formula  symmetry  case  theory  result  observed
Cs1 F6 Nb1  No. 148  under uniaxial strain of -1.5% in the [0001] direction, other dimensions fixed  optB88-vdW  theoretical minimum vertical band gap 5.377 eV  -
Ca1 Y1  No. 221  uniaxial [110] strain of -3%  PET-MAD-S 1.6 (machine-learned potential)  lowest optical phonon frequency at Γ (imaginary shown as negative) 169.6 1/cm  -
C9 Si7  No. 25  under 0.5 GPa  LDA  theoretical E_g 0.0 eV  -
Cr1 S4 V1  No. 10  -  GGA-PBE  magnetic moment 0.3 μB per atom  -
cubic PdSe2  -  -  GGA-PBEsol  average DOS within approximately ±0.4 eV of the Fermi level 0.567 states/eV per atom  -
Fe1 Mn3 Ni4  No. 123  ε_biax = -1% in the (001) plane  GGA-PBEsol  magnetic moment 2.0 μB per atom  -
La3 O8 Re1  No. 63  uniaxial [100] strain of -0.5%  MACE-MPA-0+D3(BJ) (machine-learned potential)  average volume per atom 14 Å3/atom  unstrained La3 O8 Re1 (P21/m): volume 13.90 Å³/atom (diffraction)
Al1 Cu1 Rh1  No. 156  -  GGA-PBEsol  ρ 8.091 g/cm^3; mean nearest-neighbour distance 2.519 Å; lattice constant a 2.756 Å; lattice constant c 6.036 Å; mean bond length between the Rh site and its 12 nearest neighbours 2.666 Å  -